formula, space group, system, experiment, method, remark, result
Hf2S3Se, P3m1, -, -, hybrid DFT (HSE06), -, computed maximum bandgap in the neighbourhood of the Fermi energy 1.246 eV; computed highest occupied to lowest unoccupied eigenvalue gap 1.246 eV
double perovskite barium zinc tungstate, -, "neutral O monovacancy (VO), 40-atom cell", -, HSE06@PBE, -, computed maximum bandgap in the neighbourhood of the Fermi energy 2.309 eV; computed highest occupied to lowest unoccupied eigenvalue gap 2.142 eV
Mg5ZnSe6, "Cmmm, no. 65", "Br incorporated on the Se sublattice (BrSe) (site 4 of 4), 16.7% Br", -, vdW-DF-cx, -, computed maximum bandgap in the neighbourhood of the Fermi energy 0.903 eV; computed highest occupied to lowest unoccupied eigenvalue gap 0.000 eV
carbon, "R-3m, no. 166", "substitutional Sb (SbC), under +0.5% of biaxial strain in the (111) plane, 1 in 32", "C (diamond, Fd-3m): band gap 5.45 eV (undoped)", DFT (PBE), -, computed maximum bandgap in the neighbourhood of the Fermi energy 3.187 eV; computed highest occupied to lowest unoccupied eigenvalue gap 0.000 eV
zinc aluminate spinel, "Fd-3m, no. 227", -, -, HSE06@PBE, -, computed maximum bandgap in the neighbourhood of the Fermi energy 5.998 eV; computed highest occupied to lowest unoccupied eigenvalue gap 5.998 eV
ordered Zn0.5Cd0.5Te, "P-4m2, no. 115", "Bi incorporated on the Cd sublattice (BiCd), 25% Bi", -, HSEsol, -, computed maximum bandgap in the neighbourhood of the Fermi energy 0.768 eV; computed highest occupied to lowest unoccupied eigenvalue gap 0.000 eV
MgZn2O3, "Cm, no. 8", "Cu incorporated on the Mg sublattice (CuMg) (site 1 of 2), 1 in 6", "MgZn2O3 (alloy, P63mc): band gap 3.99 eV (film, optical transmission)", PBE0, doubtful, computed maximum bandgap in the neighbourhood of the Fermi energy 3.696 eV
8H-zinc(II) sulfide, -, "neutral Zn monovacancy (VZn) (site 3 of 4), 48-atom cell", "undoped ZnS (8H, P63mc): band gap 3.83 eV", DFT (PBEsol), "doubtful: the moment doesn't fit the electron count, so bands are partly filled on this k-mesh", computed maximum bandgap in the neighbourhood of the Fermi energy 1.790 eV; computed highest occupied to lowest unoccupied eigenvalue gap 0.000 eV
orthorhombic indium(II) sulfide, "Pnnm, no. 58", -, "band gap 1.9 eV (single crystal, 300 K, optical measurements)", DFT (r2SCAN), doubtful: it relaxed to a cell whose proportions differ from the given one's by over 8%, computed maximum bandgap in the neighbourhood of the Fermi energy 1.956 eV; computed highest occupied to lowest unoccupied eigenvalue gap 1.956 eV
Al2TaNbO8, "Cm, no. 8", -, -, HSE06@PBE, -, computed maximum bandgap in the neighbourhood of the Fermi energy 5.687 eV; computed highest occupied to lowest unoccupied eigenvalue gap 5.687 eV
HfZrSi2O8, "Cm, no. 8", -, -, HSE06@PBE, -, computed maximum bandgap in the neighbourhood of the Fermi energy 6.199 eV; computed highest occupied to lowest unoccupied eigenvalue gap 6.199 eV
ordered Ge0.5Si2.5N4, "Pm, no. 6", "In incorporated on the Si sublattice (InSi) (site 5 of 5), 1 in 15", -, rev-vdW-DF2, "doubtful: the moment doesn't fit the electron count, so bands are partly filled on this k-mesh", computed maximum bandgap in the neighbourhood of the Fermi energy 3.441 eV; computed highest occupied to lowest unoccupied eigenvalue gap 0.000 eV